{"compound": "ordered NiAs0.5Sb0.5", "space_group": "P-6m2, no. 187", "method": "DFT-PBEsol", "lattice parameter along the a axis [Å]": 3.762, "lattice parameter c [Å]": 5.023, "crystal density [g cm⁻³]": 8.473, "avg. NN distance rNN [Å]": 2.455, "shortest interatomic distance d_min [Å]": 2.400}
{"compound": "MnP-type iron monophosphide", "system": "Se on the P site, +4.5% (001) epitaxial strain, dopant fraction 1/16", "method": "DFT-PBEsol", "lattice parameter along the a axis [Å]": 5.328, "b-axis lattice constant [Å]": 3.140, "lattice parameter c [Å]": 5.571, "doped-site bond distance d_avg, averaged over the 6 nearest neighbours [Å]": 2.368, "relative variation of the volume per atom [%]": 0.469}
{"compound": "ordered Ta0.25Nb0.75Co2", "space_group": "P-4m2, no. 115", "system": "Hf on the Nb site (next to 12 Co and 4 Nb), 1 out of 6", "method": "DFT (LDA)", "lattice parameter along the a axis [Å]": 4.671, "lattice parameter c [Å]": 6.607, "doped-site bond distance d_avg, averaged over the 16 nearest neighbours [Å]": 2.794, "relative variation of the volume per atom [%]": 0.725}
{"compound": "Ba2ZrSnO6", "space_group": "P4/mmm", "method": "DFT-PBEsol", "lattice parameter along the a axis [Å]": 4.163, "lattice parameter c [Å]": 8.256}
{"compound": "Na2ZnGeO4", "space_group": "C2/m, no. 12", "method": "DFT-PBE", "lattice parameter along the a axis [Å]": 10.90, "b-axis lattice constant [Å]": 3.029, "lattice parameter c [Å]": 5.326}
{"compound": "TiVS4 (titanium vanadium sulfide)", "space_group": "P2/m, no. 10", "method": "PBE+D3(BJ)", "lattice parameter along the a axis [Å]": 5.538, "b-axis lattice constant [Å]": 3.247, "lattice parameter c [Å]": 5.633, "crystal density [g cm⁻³]": 3.722, "avg. NN distance rNN [Å]": 2.363, "cell angle beta (conventional cell) [degrees]": 90.03}
{"compound": "Sb6S2Se3Te4", "space_group": "P1, no. 1", "method": "PBE+D3(BJ)", "lattice parameter along the a axis [Å]": 4.100, "b-axis lattice constant [Å]": 9.895, "lattice parameter c [Å]": 10.82}
{"compound": "ordered Sn0.5Ge0.5O2", "space_group": "Cmmm, no. 65", "method": "DFT-PBEsol", "lattice parameter along the a axis [Å]": 6.451, "b-axis lattice constant [Å]": 6.562, "lattice parameter c [Å]": 3.058}
{"compound": "BaSrZrTiO6", "space_group": "P42/m, no. 84", "system": "vanadium on the Zr site, 1 out of 4", "method": "DFT-PBEsol", "lattice parameter along the a axis [Å]": 5.674, "lattice parameter c [Å]": 8.036, "doped-site bond distance d_avg, averaged over the 6 nearest neighbours [Å]": 1.959, "relative variation of the volume per atom [%]": -1.707}
{"compound": "GaAlAsSb", "space_group": "P3m1, no. 156", "system": "Se on the Sb site, biaxially strained by -2% in the ordered crystal's own (0001) plane, 1 out of 9", "method": "DFT (LDA)", "lattice parameter along the a axis [Å]": 4.034, "lattice parameter c [Å]": 6.879, "doped-site bond distance d_avg, averaged over the 4 nearest neighbours [Å]": 2.513, "relative variation of the volume per atom [%]": 0.014}
{"compound": "Au5Sn", "space_group": "R32", "system": "Al substituting for Sn, 1 in 4", "method": "DFT-PBE", "lattice parameter along the a axis [Å]": 5.112, "lattice parameter c [Å]": 14.77, "doped-site bond distance d_avg, averaged over the 12 nearest neighbours [Å]": 2.899, "relative variation of the volume per atom [%]": -1.723}
{"compound": "C40 NbSi2", "space_group": "P6222", "method": "DFT-PBE", "lattice parameter along the a axis [Å]": 4.810, "lattice parameter c [Å]": 6.608, "crystal density [g cm⁻³]": 5.609, "avg. NN distance rNN [Å]": 2.588, "shortest interatomic distance d_min [Å]": 2.571, "experiment": "a = 4.797 Å (hexagonal), density = 5.69 g/cm³"}
{"compound": "Hf3VN4", "space_group": "C2/m", "method": "DFT-PBEsol", "lattice parameter along the a axis [Å]": 5.424, "b-axis lattice constant [Å]": 3.131, "lattice parameter c [Å]": 10.18, "crystal density [g cm⁻³]": 12.54, "avg. NN distance rNN [Å]": 2.186, "mean interatomic distance between vanadium and its 6 nearest neighbouring atoms [Å]": 2.135}
{"compound": "Rb2PtC2 (rubidium platinum carbide)", "space_group": "P-3m1, no. 164", "method": "DFT-PBE", "lattice parameter along the a axis [Å]": 5.476, "lattice parameter c [Å]": 5.234, "crystal density [g cm⁻³]": 4.764, "avg. NN distance rNN [Å]": 2.189, "mean interatomic distance between platinum and its 2 nearest neighbouring atoms [Å]": 1.979, "experiment": "a = 5.369, c = 5.224 Å (diffraction)"}
{"compound": "Hg2Zn3SeTe4", "space_group": "Imm2, no. 44", "method": "DFT (LDA)", "lattice parameter along the a axis [Å]": 4.305, "b-axis lattice constant [Å]": 4.323, "lattice parameter c [Å]": 30.52, "crystal density [g cm⁻³]": 6.941, "avg. NN distance rNN [Å]": 2.614, "shortest interatomic distance d_min [Å]": 2.474}
{"compound": "tantalum mononitride", "space_group": "P63/mmc, no. 194", "method": "DFT-PBEsol", "lattice parameter along the a axis [Å]": 2.892, "lattice parameter c [Å]": 5.866, "crystal density [g cm⁻³]": 15.24, "avg. NN distance rNN [Å]": 2.222, "shortest interatomic distance d_min [Å]": 2.222, "experiment": "a = 3.048, c = 4.918 Å (diffraction); TaN (hexagonal, P-62m): density = 14.1 g/cm³ (directly measured, not X-ray density)"}
{"compound": "beta-lead(II) fluoride", "system": "Ag on the Pb site, 1 out of 8", "method": "DFT-PBE", "lattice parameter along the a axis [Å]": 5.932, "doped-site bond distance d_avg, averaged over the 8 nearest neighbours [Å]": 2.593, "relative variation of the volume per atom [%]": -2.985}
{"compound": "PbSi2Ge3", "space_group": "Imm2", "method": "DFT-PBEsol", "lattice parameter along the a axis [Å]": 4.069, "b-axis lattice constant [Å]": 12.25, "lattice parameter c [Å]": 5.825, "crystal density [g cm⁻³]": 5.507, "avg. NN distance rNN [Å]": 2.448, "shortest interatomic distance d_min [Å]": 2.402}
{"compound": "WMoSe3Te", "space_group": "P3m1", "system": "In substituting for W, 1 in 4", "method": "r2SCAN+D3(BJ)", "lattice parameter along the a axis [Å]": 3.394, "lattice parameter c [Å]": 13.32, "doped-site bond distance d_avg, averaged over the 6 nearest neighbours [Å]": 2.796, "relative variation of the volume per atom [%]": 2.377}
{"compound": "Sn2CGe", "space_group": "P3m1, no. 156", "method": "DFT-PBE", "lattice parameter along the a axis [Å]": 3.949, "lattice parameter c [Å]": 6.724, "crystal density [g cm⁻³]": 5.891, "avg. NN distance rNN [Å]": 2.348, "shortest interatomic distance d_min [Å]": 2.230}
{"compound": "InGaAlP3", "space_group": "P3m1", "system": "Zn substituting for Ga (site 1 of 2), 1 in 6", "method": "DFT-PBEsol", "lattice parameter along the a axis [Å]": 3.932, "lattice parameter c [Å]": 19.58, "doped-site bond distance d_avg, averaged over the 4 nearest neighbours [Å]": 2.385, "relative variation of the volume per atom [%]": -0.330}
{"compound": "gallium(III) phosphide", "space_group": "R-3m, no. 166", "method": "DFT (r2SCAN)", "lattice parameter along the a axis [Å]": 3.842, "lattice parameter c [Å]": 19.11}
{"compound": "ScNbS4 (scandium niobium sulfide)", "space_group": "P2/m, no. 10", "method": "PBE+D3(BJ)", "lattice parameter along the a axis [Å]": 5.552, "b-axis lattice constant [Å]": 3.487, "lattice parameter c [Å]": 6.139, "crystal density [g cm⁻³]": 3.717, "avg. NN distance rNN [Å]": 2.459, "cell angle beta (conventional cell) [degrees]": 90.08}
{"compound": "NiSi", "space_group": "Pmmn", "system": "Al substituting for Si, 12.5% Al", "method": "DFT-PBEsol", "lattice parameter along the a axis [Å]": 2.944, "b-axis lattice constant [Å]": 3.279, "lattice parameter c [Å]": 4.724, "doped-site bond distance d_avg, averaged over the 6 nearest neighbours [Å]": 2.411, "relative variation of the volume per atom [%]": 0.829}